ordered AlAs0.75Sb0.25 (Cm) / MACE-MPA-0 (machine-learned potential) / cell volume per atom: 24.8 Å^3/atom
tetragonal molybdenum disilicide, biaxial ε∥ = -0.75%, (110) plane / MACE-MPA-0 (machine-learned potential) / cell volume per atom: 13.4 Å^3/atom; vs experiment: unstrained MoSi2 (I4/mmm): volume 13.42 Å³/atom (diffraction)
Nb3Ru3SnGeSi2 (Pm) / PET-OMat-S (machine-learned potential) / cell volume per atom: 17.4 Å^3/atom
phosphorus tribromide (P6_3) / SevenNet-l3i5+D3(BJ) (machine-learned potential) / cell volume per atom: 33.7 Å^3/atom
MgMnCo2Ag2 (P2_1/m), uniaxial [001] strain of -1.5% / SevenNet-l3i5 (machine-learned potential) / cell volume per atom: 14.5 Å^3/atom
ScAsO4 (I-4) / DFT-PBEsol (remark: doubtful) / cell volume per atom: 22.7 Å^3/atom
SnTiO3 (Amm2), at p = 2.5 GPa / DFT-PBEsol / cell volume per atom: 12.1 Å^3/atom
SSi3O8 (C2) / DFT-PBE / cell volume per atom: 14.2 Å^3/atom
NaGaSeTe (P4/mmm) / PET-OMAD-S (machine-learned potential) / cell volume per atom: 23.6 Å^3/atom
ordered Cs0.25Rb0.75H (Pm-3m), uniaxial [110] strain of +1.5% / PET-OMat-S+D3(BJ) (machine-learned potential) / cell volume per atom: 27.9 Å^3/atom
MgZn4S4Se (R3m) / DFT-PBEsol / cell volume per atom: 20.7 Å^3/atom
Mg2TmMn9 (P63/mmc) / DFT-PBE / cell volume per atom: 14.3 Å^3/atom
Co4NiSi10 (R-3m), biaxial ε∥ = +3%, (0001) plane / DFT-PBEsol / cell volume per atom: 13.1 Å^3/atom
TaW (Cmm2) / DFT-PBEsol / cell volume per atom: 16.6 Å^3/atom
ordered NiGe0.5Si0.5 (P2_1/m) / SevenNet-0 (machine-learned potential) / cell volume per atom: 12.9 Å^3/atom
Sc2ZnPb (P4/mmm) / PET-OMat-S (machine-learned potential) / cell volume per atom: 21.7 Å^3/atom
TiTaWAl9 (Fmm2) / DFT-PBE / cell volume per atom: 15.6 Å^3/atom
Au3CuSn4 (P2/m), uniaxial [001] strain of -3% / PET-MAD-S 1.6 (machine-learned potential) / cell volume per atom: 21.7 Å^3/atom
TlSbSeTe (Pmm2) / rVV10 / cell volume per atom: 31.0 Å^3/atom
Al2Zr2O7 (C2/m) / PET-OMat-S+D3(BJ) (machine-learned potential) / cell volume per atom: 12.7 Å^3/atom
ordered Ge0.375Si0.625 (Pmm2), biaxial ε∥ = +3%, (001) plane / GFN1-xTB (tight binding) / cell volume per atom: 23.5 Å^3/atom
ferroelectric lithium niobate, uniaxial [0001] strain of +1.6% / PET-OMat-S+D3(BJ) (machine-learned potential) / cell volume per atom: 10.8 Å^3/atom; vs experiment: unstrained LiNbO3 (R3c): volume 10.62 Å³/atom (diffraction)
Co2AgCu (P2/m), biaxial ε∥ = +0.75%, (001) plane / DFT-PBEsol / cell volume per atom: 12.4 Å^3/atom
ZrNb3 (Cmmm), biaxial ε∥ = +2.4%, (001) plane / DFT-PBE / cell volume per atom: 19.5 Å^3/atom